Computed values

Lu2ScO2 [I4/mmm, no. 139] by r²SCAN => C33 92.07 GPa, C44 18.15 GPa, Poisson's ratio ν_H in the Hill approximation 0.272, longitudinal wave velocity of the polycrystalline aggregate 3.952 km s⁻¹, polycrystalline transverse sound velocity 2.211 km s⁻¹, Debye temperature (elastic) 262.4 K
La2Ni2SnSiP2 [P4mm, no. 99] by r²SCAN => C33 123.9 GPa, C44 24.44 GPa, Poisson's ratio ν_H in the Hill approximation 0.304, longitudinal wave velocity of the polycrystalline aggregate 4.654 km s⁻¹, polycrystalline transverse sound velocity 2.471 km s⁻¹, Debye temperature (elastic) 298.5 K
La6Co2Pt [P-31m], on the lattice of La6Co2Ni by GGA-PBEsol => C33 42.70 GPa, C44 7.87 GPa, Poisson's ratio ν_H in the Hill approximation 0.333
COSe [R3m, no. 160] by rVV10 => C33 42.83 GPa, C44 3.07 GPa, Poisson's ratio ν_H in the Hill approximation 0.273
GeSi3 [P-4m2], on the lattice of SnSi3 by r²SCAN => C33 114.8 GPa, C44 64.83 GPa, Poisson's ratio ν_H in the Hill approximation 0.085, longitudinal wave velocity of the polycrystalline aggregate 6.752 km s⁻¹, polycrystalline transverse sound velocity 4.548 km s⁻¹, Debye temperature (elastic) 516.9 K
BeHg3Te4 [I-42m] by r²SCAN => C33 58.70 GPa, C44 24.78 GPa, Poisson's ratio ν_H in the Hill approximation 0.319, longitudinal wave velocity of the polycrystalline aggregate 3.055 km s⁻¹, polycrystalline transverse sound velocity 1.574 km s⁻¹, Debye temperature (elastic) 165.9 K
TiPd5Si [P4/mmm, no. 123] by HSE => C33 289.9 GPa, C44 76.09 GPa, Poisson's ratio ν_H in the Hill approximation 0.328, longitudinal wave velocity of the polycrystalline aggregate 5.462 km s⁻¹, polycrystalline transverse sound velocity 2.765 km s⁻¹, Debye temperature (elastic) 375.6 K
Ru2NiPtSi2 [P4/mmm, no. 123] by GGA-PBEsol => C33 386.1 GPa, C44 112.5 GPa, Poisson's ratio ν_H in the Hill approximation 0.319, longitudinal wave velocity of the polycrystalline aggregate 5.825 km s⁻¹, polycrystalline transverse sound velocity 3.006 km s⁻¹, Debye temperature (elastic) 430.6 K
HfCr6P4 [P-6m2] by r²SCAN => C33 306.1 GPa, C44 131.1 GPa, Poisson's ratio ν_H in the Hill approximation 0.318, longitudinal wave velocity of the polycrystalline aggregate 6.923 km s⁻¹, polycrystalline transverse sound velocity 3.578 km s⁻¹, Debye temperature (elastic) 517.0 K
MgCdTe2 [P-4m2, no. 115] by PBEsol+D3(BJ) => C33 47.44 GPa, C44 14.33 GPa, Poisson's ratio ν_H in the Hill approximation 0.379, longitudinal wave velocity of the polycrystalline aggregate 3.346 km s⁻¹, polycrystalline transverse sound velocity 1.476 km s⁻¹, Debye temperature (elastic) 154.4 K
Hf4ZrFe5 [P4/mmm] by GGA-PBEsol => C33 344.3 GPa, C44 63.36 GPa, Poisson's ratio ν_H in the Hill approximation 0.306, longitudinal wave velocity of the polycrystalline aggregate 4.949 km s⁻¹, polycrystalline transverse sound velocity 2.616 km s⁻¹, Debye temperature (elastic) 353.5 K
AsGaCl6 [R-3] by HSE => C33 76.24 GPa, C44 31.75 GPa, Poisson's ratio ν_H in the Hill approximation 0.196, longitudinal wave velocity of the polycrystalline aggregate 4.392 km s⁻¹, polycrystalline transverse sound velocity 2.701 km s⁻¹, Debye temperature (elastic) 312.6 K
CdGeS2 [P4/mmm, no. 123] by GGA-PBEsol => C33 166.0 GPa, C44 29.85 GPa, Poisson's ratio ν_H in the Hill approximation 0.280, longitudinal wave velocity of the polycrystalline aggregate 4.993 km s⁻¹, polycrystalline transverse sound velocity 2.762 km s⁻¹, Debye temperature (elastic) 341.0 K
ZnSe [P-3m1] by rev-vdW-DF2 => C33 29.45 GPa, C44 5.21 GPa, Poisson's ratio ν_H in the Hill approximation 0.297 [measured: ZnSe (sphalerite, F-43m): Poisson's ratio = 0.28 (CVD material)]
AgGaTe2 [I-42d] by r²SCAN => C33 59.00 GPa, C44 24.76 GPa, Poisson's ratio ν_H in the Hill approximation 0.328, longitudinal wave velocity of the polycrystalline aggregate 3.473 km s⁻¹, polycrystalline transverse sound velocity 1.758 km s⁻¹, Debye temperature (elastic) 187.5 K [measured: longitudinal speed of sound = 2.99 km/s, Debye temperature = 212 K (chalcopyrite)]
LiSc4Co2 [R-3m], on the lattice of LiSc4Ir2 by GGA-PBEsol => C33 68.31 GPa, C44 33.84 GPa, Poisson's ratio ν_H in the Hill approximation 0.399, longitudinal wave velocity of the polycrystalline aggregate 4.499 km s⁻¹, polycrystalline transverse sound velocity 1.843 km s⁻¹, Debye temperature (elastic) 234.4 K
CdTe [R3m] by HSE => C33 68.25 GPa, C44 12.45 GPa, Poisson's ratio ν_H in the Hill approximation 0.336, longitudinal wave velocity of the polycrystalline aggregate 3.231 km s⁻¹, polycrystalline transverse sound velocity 1.607 km s⁻¹, Debye temperature (elastic) 163.6 K [measured: CdTe (F-43m): Poisson's ratio = 0.4, longitudinal speed of sound = 3.08 km/s, Debye temperature = 160.8 K (from elastic constants, limit T to 0 K); CdTe (zincblende, F-43m): transverse speed of sound = 1.7 km/s (300 K)]
Tl2SCl4Br2 [I4/mmm, no. 139] by r²SCAN => C33 28.83 GPa, C44 12.10 GPa, Poisson's ratio ν_H in the Hill approximation 0.287, longitudinal wave velocity of the polycrystalline aggregate 2.552 km s⁻¹, polycrystalline transverse sound velocity 1.396 km s⁻¹, Debye temperature (elastic) 153.6 K
Cu2STe [I-42d, no. 122] by GGA-PBEsol => C33 90.78 GPa, C44 15.23 GPa, Poisson's ratio ν_H in the Hill approximation 0.447, longitudinal wave velocity of the polycrystalline aggregate 3.962 km s⁻¹, polycrystalline transverse sound velocity 1.224 km s⁻¹, Debye temperature (elastic) 152.4 K
Zn2HfSe4 [I-42m, no. 121] by GGA-PBEsol => C33 49.80 GPa, C44 18.03 GPa, Poisson's ratio ν_H in the Hill approximation 0.301, longitudinal wave velocity of the polycrystalline aggregate 3.060 km s⁻¹, polycrystalline transverse sound velocity 1.633 km s⁻¹, Debye temperature (elastic) 185.3 K
WMo2TaSe8 [P3m1] by r2SCAN+D3(BJ) => C33 53.52 GPa, C44 14.69 GPa, Poisson's ratio ν_H in the Hill approximation 0.230
wurtzite SiC by GGA-PBEsol => C33 542.7 GPa, C44 148.6 GPa, Poisson's ratio ν_H in the Hill approximation 0.178, H_V (empirical estimate) 27.61 GPa, longitudinal wave velocity of the polycrystalline aggregate 12.08 km s⁻¹, polycrystalline transverse sound velocity 7.561 km s⁻¹ [measured: SiC (hexagonal, P63mc): Knoop hardness = 2400 kgf/mm²; SiC (phase not stated): Poisson's ratio = 0.19 (ceramic, sintered), longitudinal speed of sound = 13.06 km/s, transverse speed of sound = 7750 m/s (ceramic, ultrasonic pulse-echo)]
CsAuO [I4/mmm, no. 139] by r²SCAN => C33 50.17 GPa, C44 5.90 GPa, Poisson's ratio ν_H in the Hill approximation 0.330, longitudinal wave velocity of the polycrystalline aggregate 2.395 km s⁻¹, polycrystalline transverse sound velocity 1.208 km s⁻¹, Debye temperature (elastic) 134.3 K
GeSi5C6 [P-4m2] by r²SCAN => C33 400.2 GPa, C44 250.2 GPa, Poisson's ratio ν_H in the Hill approximation 0.158, H_V (empirical estimate) 29.60 GPa, longitudinal wave velocity of the polycrystalline aggregate 11.38 km s⁻¹, polycrystalline transverse sound velocity 7.251 km s⁻¹
MgYAu2 [P63/mmc, no. 194] by r²SCAN => C33 153.4 GPa, C44 31.37 GPa, Poisson's ratio ν_H in the Hill approximation 0.344, longitudinal wave velocity of the polycrystalline aggregate 3.714 km s⁻¹, polycrystalline transverse sound velocity 1.812 km s⁻¹, Debye temperature (elastic) 219.5 K
NbPSe [P4/nmm] by r²SCAN => C33 33.98 GPa, C44 7.54 GPa, Poisson's ratio ν_H in the Hill approximation 0.283
Pd2BiTe3 [P-3m1, no. 164] by GGA-PBEsol => C33 73.21 GPa, C44 35.27 GPa, Poisson's ratio ν_H in the Hill approximation 0.346, longitudinal wave velocity of the polycrystalline aggregate 3.211 km s⁻¹, polycrystalline transverse sound velocity 1.560 km s⁻¹, Debye temperature (elastic) 179.4 K
ZnGeAs2 [P-4m2, no. 115] by vdW-DF => C33 78.99 GPa, C44 39.15 GPa, Poisson's ratio ν_H in the Hill approximation 0.247, longitudinal wave velocity of the polycrystalline aggregate 4.376 km s⁻¹, polycrystalline transverse sound velocity 2.535 km s⁻¹, Debye temperature (elastic) 284.3 K [measured: ZnGeAs2 (I-42d): transverse speed of sound = 2.73 km/s, Debye temperature = 263 K (from elastic constants)]
MgSnCl6 [P312, no. 149] by HSE => C33 66.47 GPa, C44 18.70 GPa, Poisson's ratio ν_H in the Hill approximation 0.263, longitudinal wave velocity of the polycrystalline aggregate 4.308 km s⁻¹, polycrystalline transverse sound velocity 2.444 km s⁻¹, Debye temperature (elastic) 282.3 K
BaSrPb [P4/nmm, no. 129], same cell size and shape as BaCaPb by HSE => C33 56.57 GPa, C44 11.82 GPa, Poisson's ratio ν_H in the Hill approximation 0.289, longitudinal wave velocity of the polycrystalline aggregate 2.940 km s⁻¹, polycrystalline transverse sound velocity 1.601 km s⁻¹, Debye temperature (elastic) 155.3 K
Ag2IrBr6 [R-3, no. 148] by r2SCAN+D3(BJ) => C33 24.25 GPa, C44 6.28 GPa, Poisson's ratio ν_H in the Hill approximation 0.339
SrNiBr6 [R-3] by GGA-PBEsol => C33 42.67 GPa, C44 8.73 GPa